First-principles data

When HgZn3Se4 (P3m1, no. 156) is calculated with DD-PBE0, the calculated largest energy gap near the Fermi level is 1.095 eV and the calculated ε(lowest unoccupied) − ε(highest occupied) is 1.095 eV.

When a (001)-cut slab of MgAs2 (about 8 Å thick, with Bi for the outermost As) is calculated with r²SCAN, the EA is 3.16 eV.

We ran r²SCAN on La2PdAl2 (C2/m, no. 12) and found that its lattice constant a is 10.90 Å, its cell length b is 4.732 Å, its cell length c is 10.30 Å, its crystallographic density Dx is 6.013 g/cc, its ⟨dNN⟩ is 2.810 Å and its conventional unit-cell parameter β is 114.4 deg.

When Co3NiSe2S6 (C2/m) is calculated with r²SCAN, the DOS near EF (about ±0.4 eV) is 0.532 states/eV per atom.

When Ag2In2GeSe6 (Cc) is measured, a = 12.692, b = 7.492, c = 12.644 Å (on the paper's own axes). When Ag2In2GeSe6 (Cc, no. 9) is calculated with r²SCAN, the lattice constant a is 12.85 Å, the cell length b is 7.610 Å and the cell length c is 12.81 Å.

When a neutral Ni antisite on the Al site (next to 8 Al and 4 Mo) in Mo2NiAl5 (P4/mmm, no. 123) (32-atom cell, from the pure elements) is calculated with r²SCAN, the formation energy E_f is 1.18 eV.

We ran PET-OMAD-S (machine-learned potential) on the (110) surface of Y8Zn2In (C2/m) (9.6 Å film) and found that its surface energy σ is 0.96 J/m^2.

When a neutral vacancy on the Ru sublattice (next to 3 Mo, 5 Ru and 4 W) in W3Mo3Ru7 (R3m, no. 160) (52-atom cell) is calculated with GGA-PBEsol, the DOS near EF (about ±0.4 eV) is 0.976 states/eV per atom.